{"formula": "stannite Cu2CdGeS4", "xc": "HSE06 hybrid DFT", "calculated min. direct gap [eV]": 1.60, "calculated electronic band gap E_g with SOC included [eV]": 1.60, "experimental value": "Cu2CdGeS4 (orthorhombic wurtzite-like, Pmn21): band gap = 2.05 eV (quoted from earlier experiment); Cu2CdGeS4 (orthorhombic, Pmn21): band gap = 2.05 eV"}
{"formula": "BiIn3Te2", "sg": "P-3m1", "xc": "r²SCAN+rVV10", "modulus of elasticity in shear [GPa]": 21, "E-modulus [GPa]": 55}
{"formula": "Ca7PbCu16S16", "sg": "No. 164", "xc": "r²SCANh", "cell volume per atom [Å³ per atom]": 17.4}
{"formula": "YTi4Co5", "sg": "P4/mmm", "xc": "r2SCAN meta-GGA", "calculated bandgap [eV]": 0.00}
{"formula": "Tl5Al3Se8", "sg": "P-42m", "xc": "r²SCAN+rVV10", "net magnetization [Bohr magnetons per atom]": 0.00}
{"formula": "Zn2SiO4-III", "xc": "r2SCAN meta-GGA", "modulus of elasticity in shear [GPa]": 38, "E-modulus [GPa]": 99}
{"formula": "InGa(BO3)2", "sg": "No. 148", "xc": "G0W0 from r²SCAN (with r²SCAN's spin-orbit coupling added)", "calculated spin-orbit-corrected G0W0 minimum direct gap [eV]": 6.54, "calculated minimum direct gap minus fundamental gap from G0W0 with spin-orbit coupling [eV]": 0.22}
{"formula": "HoAsO4", "sg": "No. 141", "xc": "HSE06 hybrid DFT", "remark": "4f levels left out", "calculated bandgap [eV]": 6.07}
{"formula": "Sc2GeO2", "sg": "No. 139", "xc": "r²SCAN+rVV10", "cell volume per atom [Å³ per atom]": 15.7}
{"formula": "AuIn7Nb8F48", "sg": "No. 148", "xc": "r2SCAN meta-GGA", "net magnetization [Bohr magnetons per atom]": 0.00}
{"formula": "Cu2BeSnSe4", "sg": "No. 82", "xc": "r²SCAN+rVV10", "calculated min. direct gap [eV]": 0.50}
{"formula": "ordered Mg0.5Cd0.5Se", "sg": "No. 33", "xc": "HSE06 hybrid DFT", "calculated min. direct gap [eV]": 2.64, "calculated electronic band gap E_g with SOC included [eV]": 2.51}
{"formula": "Pb16O15Te", "sg": "No. 8", "xc": "HSE06+D3", "calculated bandgap [eV]": 2.23}
{"formula": "La23FeAl72", "sg": "No. 187", "xc": "r2SCAN meta-GGA", "enthalpy of formation [eV/atom]": -0.43}
{"formula": "CdIn4As4S", "sg": "No. 160", "case": "interstitial P atom", "xc": "r²SCAN+rVV10, against HSE06's band edges", "donor ionization energy [eV]": 0.20, "acceptor charge transition level referenced to the VBM [eV]": 0.27, "energy separation between the deepest defect level and the nearest band edge [eV]": 0.20}
{"formula": "Hf5NiSn3", "sg": "No. 193", "case": "(10-10) slab", "xc": "r2SCAN meta-GGA", "O adsorption energy (r2SCAN) [eV]": -3.30, "C adsorption energy (r2SCAN) [eV]": 1.30, "difference in adsorption energies (C minus O) at the r²SCAN level [eV]": 4.59}
{"formula": "Na2CS3", "sg": "No. 15", "xc": "HSE06 hybrid DFT", "enthalpy of formation [eV/atom]": -0.52}
{"formula": "Mg6VO8", "sg": "Fm-3m", "xc": "r2SCAN meta-GGA", "enthalpy of formation [eV/atom]": -2.89}
{"formula": "CeNiZn", "sg": "No. 189", "xc": "r2SCAN meta-GGA", "highest magnetic moment on any atom [μB]": 0.37, "saturation magnetic polarisation J_s [T]": 0.09, "magnitude of the spin polarisation of the Fermi-level density of states [%]": 20, "ferromagnetic stabilization energy relative to the lowest competing magnetic order [meV per magnetic atom]": 4}
{"formula": "Ca3Bi2O", "sg": "No. 63", "case": "(150) slab", "xc": "r²SCAN+rVV10", "surface energy γ [J m-2]": 0.63}
{"formula": "Zn7Mo6O24", "sg": "No. 2", "xc": "r²SCAN+U", "highest magnetic moment on any atom [μB]": 0.43, "saturation magnetic polarisation J_s [T]": 0.00, "ferromagnetic stabilization energy relative to the lowest competing magnetic order [meV per magnetic atom]": -7}
{"formula": "Ruddlesden–Popper Sr3Ti2O7", "xc": "HSE06 hybrid DFT", "calculated bandgap [eV]": 3.44, "experimental value": "band gap = 3.2 eV (layered perovskite)"}
{"formula": "LaMgNi2", "sg": "No. 51", "xc": "r2SCAN meta-GGA", "bulk modulus K [GPa]": 61}
{"formula": "Sn5(AsO4)3F", "sg": "P63/m", "xc": "r2SCAN meta-GGA", "cell volume per atom [Å³ per atom]": 15.8}